Calculated properties

We ran DFT-r2SCAN on Zr3Ga2 in P4/mbm and found that its atomic volume is 19.9 Å^3/atom. As measured, Zr3Ga2 (P4/mbm) has a volume of 19.94 Å³/atom (diffraction).
We ran SevenNet-0 (machine-learned potential) on Rb2ScSbS4 in P2/m, No. 10 and found that its atomic volume is 26.6 Å^3/atom.
We ran DFT-r2SCAN on ZrNbMo2Si2 in Pmn21, No. 31 and found that its atomic volume is 16.1 Å^3/atom.
When Hf4NbC4 in I4/m, No. 87 ((001)-plane biaxial strain: -2%) is calculated with DFT-r2SCAN, the atomic volume is 13.2 Å^3/atom.
We ran PET-MAD-S 1.6 (machine-learned potential) on Pb5SnS6 in P2/m and found that its atomic volume is 26.5 Å^3/atom.
We ran DFT-r2SCAN on Ni7Ge in P-6m2, No. 187 (remark: doubtful) and found that its atomic volume is 10.8 Å^3/atom.
When Ca2Pt2GaSn3 in Cm, No. 8 is calculated with DFT-HSE06, the atomic volume is 21.9 Å^3/atom.
When Bi2O2Te in I4/mmm, No. 139 is calculated with SevenNet-0 (machine-learned potential), the atomic volume is 20.8 Å^3/atom.
When C16H4Br4N4 in P-1, No. 2 ((100)-plane biaxial strain: +1.2%) is calculated with rVV10, the atomic volume is 13.5 Å^3/atom.
We ran DFT-r2SCAN on AlGa4NP4 in R3m, No. 160 and found that its atomic volume is 18.2 Å^3/atom.
When Al4B3P3As4 in R3m (+1.5% uniaxial strain along [0001]) is calculated with MACE-MPA-0 (machine-learned potential), the atomic volume is 18.5 Å^3/atom.
We ran r²SCAN+rVV10 on Sc4RuCo2Zn in R-3m, No. 166 and found that its atomic volume is 15.9 Å^3/atom.
We ran DFT-r2SCAN on Pd2CuGa in P4/mmm, No. 123 and found that its atomic volume is 13.7 Å^3/atom.
When magnesite (MgCO3) is calculated with PET-MAD-S 1.6 (machine-learned potential), the atomic volume is 9.3 Å^3/atom. Measurements on MgCO3 (R-3c) find a volume of 9.31 Å³/atom (diffraction).
We ran DFT-PBEsol on CaGeBr6 in Fm-3m, No. 225 and found that its atomic volume is 37.8 Å^3/atom.
We ran DFT-r2SCAN on UCuP2 in P4/nmm and found that its atomic volume is 17.1 Å^3/atom.
We ran PET-OMat-S (machine-learned potential) on MnFe2Al3 in Cmmm and found that its atomic volume is 12.2 Å^3/atom.
When UGeS in P4/nmm, No. 129 is calculated with rVV10, the atomic volume is 20.9 Å^3/atom. Experimentally, it has a volume of 20.11 Å³/atom (diffraction).
We ran DFT-r2SCAN on NaHg2GaSe3S in Cm and found that its atomic volume is 27.2 Å^3/atom.
When Ti3NiS6 in R-3 (+0.8% biaxial strain in the (0001) plane) is calculated with AM05, the atomic volume is 16.4 Å^3/atom. In experiments on unstrained Ti3NiS6 (R-3), the volume is 16.95 Å³/atom (diffraction).
We ran MACE-MPA-0 (machine-learned potential) on HfCrAl6 in P4/mmm, No. 123 and found that its atomic volume is 15.7 Å^3/atom.
We ran HSE06+D3 on NbF5 in P4/n (at 3 GPa) and found that its atomic volume is 12.6 Å^3/atom. In experiments on NbF5 (C2/m) at ambient pressure, the volume is 14.72 Å³/atom (diffraction).
We ran DFT-r2SCAN on ZrTi4Ir in C2/m, No. 12 ((001)-plane biaxial strain: +1.5%) and found that its atomic volume is 17.6 Å^3/atom.
We ran DFT-PBEsol on SrMnP in P4/nmm, No. 129 (at p = 3 GPa) and found that its atomic volume is 20.1 Å^3/atom.